Simulation summary

monoclinic Ca₃Al₂Ge₄ (space group #12), (1 1 0) slab, 15.4 Å thin film
functional: hybrid DFT (HSE06)
calculated E_g: 0.00 eV

orthorhombic SnS (space group #19), (0 0 1) slab, 13.9 Å thin film
functional: hybrid DFT (HSE06)
calculated E_g: 1.63 eV
experiment: bulk SnS (α, herzenbergite): band gap = 1.1 eV (bulk)

trigonal Cu₃In₂ (space group #164), (0001) slab, 5.4 Å thin film
functional: hybrid DFT (HSE06)
calculated E_g: 0.00 eV

tetragonal CuInSn (space group #129), (1 0 0) slab, 9.0 Å thin film
functional: DFT-LDA
calculated E_g: 0.00 eV

WFe3Si2 (space group P4/mmm)
functional: DFT-LDA
calculated E_g: 0.00 eV

monoclinic InSb₃Se₆ (space group #11), (0 1 0) slab, 4.1 Å thin film
functional: hybrid DFT (HSE06)
calculated E_g: 1.89 eV

tetragonal YRh₂Zn₄ (space group #136), (1 0 0) slab, 7.4 Å thin film
functional: hybrid DFT (HSE06)
calculated E_g: 0.00 eV

wolframite-type FeMoO₄, (0 0 1) slab, 9.8 Å thin film
functional: hybrid DFT (HSE06)
remark: doubtful: the cells may be in different spin or electronic states, so their differences needn't come from the stated change
calculated E_g: 0.88 eV

orthorhombic FrLi₂As (space group #59), (0 1 0) slab, 14.1 Å thin film
functional: r²SCAN+D3(BJ)+SOC
calculated E_g: 0.92 eV

orthorhombic ZrV₂N₄ (space group #63)
functional: hybrid DFT (HSE06)
calculated E_g: 0.00 eV

CaSn2O3 (space group Pnma), sheet, 1 layer
functional: r²SCAN+D3(BJ)
calculated E_g: 2.49 eV

Y3Sb2S (space group P-3m1), (10-10) surface, 14.4 Å film
functional: DFT-LDA
calculated E_g: 0.00 eV

orthorhombic YScO₃ (space group #31)
functional: DSH
calculated E_g: 4.86 eV
experiment: YScO3 (amorphous): band gap = 6.0 eV (film)

HfAlC2 (space group P4/mmm), (110) surface, 6.8 Å film
functional: MGGAC
calculated E_g: 0.00 eV

LaRuPbSi (space group P21/m)
functional: DFT (r2SCAN)
calculated E_g: 0.00 eV

tetragonal CdZn₄O₅ (space group #82), (1 0 0) slab, 14.7 Å thin film
functional: optPBE-vdW
calculated E_g: 0.68 eV

RhPd5 (space group Cmmm), (010) surface, 17.4 Å film
functional: DFT (PBEsol)
calculated E_g: 0.00 eV

monoclinic Sr₂Sc₄SO₇ (space group #12)
functional: DFT (r2SCAN)
calculated E_g: 2.21 eV

monoclinic V₅MoRu₂C₂N₂ (space group #5)
functional: DFT (r2SCAN)
calculated E_g: 0.00 eV

orthorhombic Ta₃W₂Mo₃ (space group #71), (0 1 0) slab, 4.5 Å thin film
functional: DFT (r2SCAN)
calculated E_g: 0.00 eV

cubic TaMn₂Ge (space group #225), (1 1 0) slab, 4.2 Å thin film
functional: PBEsol+DMFT
calculated E_g: 0.00 eV

Hf6In5Sb (space group Cmmm)
functional: hybrid DFT (HSE06)
calculated E_g: 0.00 eV

Ti₅In₄, (110)-cut slab, with a thickness of about 7 Å
functional: hybrid DFT (HSE06)
calculated E_g: 0.00 eV

orthorhombic MgTiAu₄ (space group #65), (0 1 0) slab, 8.6 Å thin film
functional: PBEsol+DMFT
calculated E_g: 0.00 eV

monoclinic Sr₃MgHf₂Zr₂Sb₈ (space group #12)
functional: DFT (r2SCAN)
calculated E_g: 0.00 eV

tetragonal Sc₂Au₃Ag (space group #99), (1 1 0) slab, 7.4 Å thin film
functional: DFT (PBEsol)
calculated E_g: 0.00 eV

Hf2Zr3C2N3 (space group I4/mmm), (110) surface, 9.2 Å film
functional: hybrid DFT (HSE06)
calculated E_g: 0.00 eV

orthorhombic Mg₂ZnSSe₂ (space group #36)
functional: hybrid DFT (HSE06)
calculated E_g: 3.49 eV

tetragonal Co₄Pt₅Zn (space group #123)
functional: PBEsol+DMFT
calculated E_g: 0.00 eV

Ruddlesden-Popper Sr₂TiO₄ (space group #139), (1 0 0) slab, 7.7 Å thin film
functional: HISS
calculated E_g: 4.35 eV
experiment: bulk Sr2TiO4 (I4/mmm): band gap = 3.25 eV (powder, photoelectrochemical photocurrent spectrum)

rock-salt GdBi
functional: MS-B86bl
calculated E_g: 0.00 eV

hexagonal CoPt₅ (space group #189)
functional: HISS
calculated E_g: 0.00 eV